First-principles data

| compound | symmetry | system | method | remark | result | measured |
|---|---|---|---|---|---|---|
| tetragonal MgScZr$_2$N | P4/mmm | at the lattice parameters of MgScTi$_2$N | GGA-PBEsol | - | product of resistivity and electron mean free path along the c direction 10.87 10⁻¹⁶ Ω m² | - |
| CuPt-ordered Ga$_{0.5}$Al$_{0.5}$As | R3m | - | PBEsol on HSE06 bands + SOC | doubtful | electron mobility (directional average, 300 K) 3872 cm² V⁻¹ s⁻¹; 300 K electron mobility parallel to the basal plane 4315 cm² V⁻¹ s⁻¹; μ$_e$,∥c (300 K) 2986 cm² V⁻¹ s⁻¹; mean electron mobility in the plane of strain at 300 K 4315 cm² V⁻¹ s⁻¹; cross-plane electron mobility (normal to the strained plane, 300 K) 2986 cm² V⁻¹ s⁻¹; hole mobility μ$_h$ at 300 K (averaged over directions) 248.1 cm² V⁻¹ s⁻¹ | - |
| tetragonal BaAu$_2$O$_4$ | I4$_1$/a | - | SevenNet-l3i5 (machine-learned potential) | - | volume 16.1 A^3/atom | volume = 15.14 Å³/atom (diffraction) |
| cubic TiIrAgCu | F$\bar{4}$3m | - | GGA-PBEsol | - | ΔE$_f$ -0.16 eV/atom | - |
| Li3Ta2NbO9 | Cmmm | - | SevenNet-l3i5 (machine-learned potential) | - | wavenumber of the lowest-lying optical phonon at the Brillouin zone centre (negative if imaginary) -214.3 1/cm | - |
| tetragonal ScZrIr$_2$ | P4/mmm | - | OFR2 | - | volume 17.0 A^3/atom | - |
| Na2Ga2OSe3 | C2 | +1% uniaxial strain along [010] | PET-OMat-S (machine-learned potential) | - | volume 23.3 A^3/atom | - |
| trigonal LuScN$_2$ | P3m1 | - | GGA-PBEsol | - | volume 12.1 A^3/atom | - |